Fe4P5O13 (P-1) / vdW-DF2 (remark: not the ground state; doubtful: the cells may be in different spin or electronic states, so their differences needn't come from the stated change) / highest spin magnetic moment among all atomic sites: 3.892 Bohr magnetons
Ag$_{2}$Co$_{5}$Ir (Amm2, #38), under uniaxial strain of +0.5% in the [001] direction / GGA-PBEsol / first-shell Co bond distance (max.): 2.708 Å / average strain perpendicular to the loading direction: -0.196 %
AgBC$_{4}$PN$_{3}$ (R3m, #160), under uniaxial strain of -2.4% in the [11$\bar{2}$0] direction / HSE / calculated smallest valence-to-conduction band gap at the same k-point: 5.184 eV / strain energy: 0.576 meV/atom / uniaxial normal stress (compression negative): -0.314 GPa
Nb$_{2}$SiC (P6$_{3}$/mmc, #194) / SevenNet-l3i5 (machine-learned potential) / Voigt–Reuss–Hill shear modulus: 87.43 GPa / Hill-averaged Young's modulus: 225.1 GPa / c$_{11}$: 261.4 GPa / c$_{12}$: 114.2 GPa / c$_{13}$: 142.4 GPa / c$_{33}$: 268.0 GPa
NbMoW2Ru4Co8 (I4mm) / SevenNet-l3i5 (machine-learned potential) / formation energy from the elements: 0.0 eV atom⁻¹
GaAl$_{3}$Ru$_{4}$Fe$_{4}$Nb$_{4}$ (P$\bar{4}$3m, #215) / PBEsol+DMFT / calculated band gap E$_{g}$: 0.0 eV
BaSe (P6$_{3}$/mmc, #194) / HSE12s / calculated band gap E$_{g}$: 2.4 eV [experimental value: BaSe (Fm-3m): band gap = 3.58 eV]
CdAg$_{2}$AuSc$_{4}$ (R$\bar{3}$m, #166) / r²SCAN / atomic volume: 20 A^3/atom
CdPb$_{4}$SeTe$_{4}$ (I4/mmm, #139) / GFN1-xTB (tight binding) / atomic volume: 29 A^3/atom
AlPtAgTi (I$\bar{4}$m2, #119) / HSE / calculated band gap E$_{g}$: 0.0 eV
CoPt$_{2}$Fe (Pmmm, #47) / PBEsol+SOC / total magnetic moment per atom: 1.4 μ_B/atom
IrTi (Pmma, #51) / GGA-PBEsol (remark: doubtful: two programs disagree under PBEsol) / index of refraction n for 589 nm light: 3.886 / imaginary refractive index (589 nm): 3.536 / imaginary refractive index (193 nm): 2.444
kotulskite (PdTe) (P6$_{3}$/mmc, #194), applied [1$\bar{1}$00]–[0001] shear of +1.5% / optB88-vdW (remark: without LO-TO splitting) / highest optical phonon frequency at Γ: 156 cm^-1
AuHf$_{3}$N (Pm$\bar{3}$m, #221), (110) plane strained biaxially by +2%, remaining dimensions unchanged / r²SCAN / mean nearest-neighbor separation: 2.396 Å / minimum first-shell coordination distance d$_{min}$ of N: 2.215 Å / first-shell N bond distance (max.): 2.237 Å
Bi$_{2}$LiK$_{4}$Cs (P3m1, #156) / optPBE-vdW (remark: doubtful: it includes the strain energy of another functional's geometry) / formation energy from the elements: -0.4 eV atom⁻¹
SbAlBP$_{3}$ (Imm2, #44) / GGA-PBEsol / formation energy from the elements: 0.0 eV atom⁻¹
PbBPO5 (P3121), at 3 GPa / MS-B86bl / atomic volume: 12 A^3/atom [experimental value: PbBPO5 (P3121) at ambient pressure: volume = 11.55 Å³/atom (diffraction)]
TiNi3 (P21/m) / r²SCAN / density of states N(E) averaged over approximately E$_{F}$ ± 0.4 eV: 0.846 states/eV per atom / ΔE relative to I4/mmm: 0.68 meV/atom
AgYSSe (P2$_{1}$, #4), under 8 GPa / GGA-PBEsol / atomic volume: 20 A^3/atom
GaAu$_{2}$RhSc$_{4}$ (R$\bar{3}$m, #166) / r²SCAN / bulk modulus K: 113 GPa
TiZrHf$_{6}$O$_{2}$ (P4/mmm, #123) / r²SCAN / formation energy from the elements: -1.1 eV atom⁻¹
TiPbSe$_{3}$ (Amm2, #38) / r²SCAN / mass density: 5.980 g/cm3 / mean nearest-neighbor separation: 2.484 Å / length of lattice vector a: 4.871 Å / unit cell dimension b: 7.144 Å / c-axis lattice parameter: 7.851 Å / mean bond length between the Ti site and its 6 nearest neighbours: 2.624 Å
Al$_{4}$CN$_{2}$S (I$\bar{4}$2m, #121) / r²SCAN / bulk modulus K: 160 GPa
InFe (P6/mmm, #191), 120° spin structure / GGA-PBEsol / total magnetic moment per atom: 0.0 μ_B/atom
Pt$_{5}$Au$_{6}$ (Immm, #71) / r²SCAN / atomic volume: 17 A^3/atom
GaSF (P3m1, #156), under 2 GPa / GW (G₀W₀@r²SCAN) / calculated smallest valence-to-conduction band gap at the same k-point: 5.514 eV
Co3Pd5 (P4/mmm), -3% biaxial strain in the (001) plane / GGA-PBEsol / mean in-plane stress σ$_{∥}$ (positive = tensile): -9.527 GPa
SnIn$_{2}$Cu$_{5}$ (I4/mmm, #139) / GGA-PBEsol / atomic volume: 15 A^3/atom
ScPt2Ga7 (I4/mmm), +1.2% biaxial strain in the (110) plane / GGA-PBEsol (remark: doubtful) / strain energy: 2.105 meV/atom
ZnCu$_{2}$GeSTe$_{3}$ (Aem2, #39) / PET-MAD-S 1.6 (machine-learned potential) / Voigt–Reuss–Hill shear modulus: 23.57 GPa / Hill-averaged Young's modulus: 61.97 GPa / highest zone-center phonon frequency of the computed cell: 304.6 cm^-1 / energy relative to the ordered Cm structure: 25.28 meV/atom / Poisson's ratio from the Hill-averaged bulk and shear moduli: 0.315 / aggregate compressional wave velocity V$_{P}$: 3.927 km/s
Hf3ZrSe8 (Pmmm) / MACE-MPA-0 (machine-learned potential) (remark: doubtful: it relaxed to a cell whose proportions differ from the given one's by over 8%; without LO-TO splitting) / highest optical phonon frequency at Γ: 207 cm^-1
AgCuN$_{2}$C$_{2}$O$_{2}$ (P$\bar{1}$, #2), P$\bar{1}$ site ordering, fraction of unlike pairs = 100% / r²SCAN+D3(BJ) / reciprocal of the direction-averaged inverse hole effective mass: 1.442 mₑ / energy relative to the ordered C2/m structure: -11.53 meV/atom